DFT results

| formula | symmetry | case | method | remark | volume [Å³ per atom] | experimental value |
|---|---|---|---|---|---|---|
| defect chalcopyrite Al2CdS4 | I-4 | under biaxial strain of -1.2% in the (110) plane | PBEsol | - | 21.8 | unstrained Al2CdS4 (I-4): volume = 22.82 Å³/atom (diffraction) |
| ordered Sc0.5Al0.5N | P-3m1 | under biaxial strain of -0.75% in the (0001) plane | PBEsol | - | 9.6 | - |
| Ge2STe | Cm | - | PBEsol | - | 22.8 | - |
| GaZnAg4La2 | R-3m | - | LDA | - | 20.6 | - |
| Al6Sb5As | Pm | uniaxial strain ∥ [100]: -3% | PET-MAD-S 1.6 (machine-learned potential) | - | 28.0 | - |
| YMnWO6 | C2/c | - | PBE+U | - | 12.8 | - |
| Ti2CoAl3 | P4mm | at 2.5 GPa | PBEsol | - | 14.1 | - |
| BiMgSbSe4 | C2/m | uniaxial strain ∥ [100]: -1% | PBE | - | 28.1 | - |
| AlZnScC2 | P-4m2 | - | PBE | - | 13.6 | - |
| Sr2SnTiO6 | P4/mmm | - | PBE+rVV10L | - | 13.0 | - |
| InY2 | P63/mmc | - | PET-MAD-S 1.6 (machine-learned potential) | - | 28.2 | volume = 28.26 Å³/atom (diffraction) |
| TiNbSr2O6 | P4/mmm | - | r²SCAN | - | 12.6 | - |
| HfPtS2Se2 | Pm | -3% uniaxial strain along [010] | PBE+D3(BJ) | - | 20.7 | - |
| zincblende MgSe | - | - | r²SCAN+D3(BJ) | - | 25.9 | - |
| GeSi3C3Sn | P3m1 | under biaxial strain of +3% in the (0001) plane | PET-OMAD-S (machine-learned potential) | - | 14.5 | - |
| Hf2GeTiO8 | P-42m | - | CHGNet 0.3.0 (machine-learned potential) | - | 10.5 | - |
| Pt6GeSi2 | P31m | under biaxial strain of +0.75% in the (0001) plane | PBEsol | doubtful: the cell's symmetry or starting geometry may have kept it from a lower structure | 14.7 | - |
| Pd2Te2SeS | P3m1 | ordered P3m1 structure with 12% unlike-atom pairs | PBE+D3(BJ) | - | 20.6 | - |
| orthorhombic NiGe | Pnma | -2.4% biaxial strain in the (100) plane | PET-OMat-S (machine-learned potential) | - | 13.4 | unstrained NiGe (Pnma): volume = 13.40 Å³/atom (diffraction) |
| Sn3SiC4 | P-43m | -1.2% biaxial strain in the (001) plane | optB86b-vdW | - | 14.5 | - |
| MoCo2Ge | Fm-3m | - | r²SCAN | doubtful | 12.7 | - |
| Ta6ZrC7 | R-3m | under biaxial strain of +1.5% in the (0001) plane | PBEsol | - | 11.4 | - |
| cubic ZrBaO3 | Pm-3m | uniaxial strain ∥ [111]: -1% | rigid-ion Morse (force field) | - | 14.7 | unstrained ZrBaO3 (Pm-3m): volume = 14.73 Å³/atom (diffraction) |
| Li3PS4 | I-42m | under biaxial strain of -0.75% in the (110) plane | PBE | - | 19.7 | - |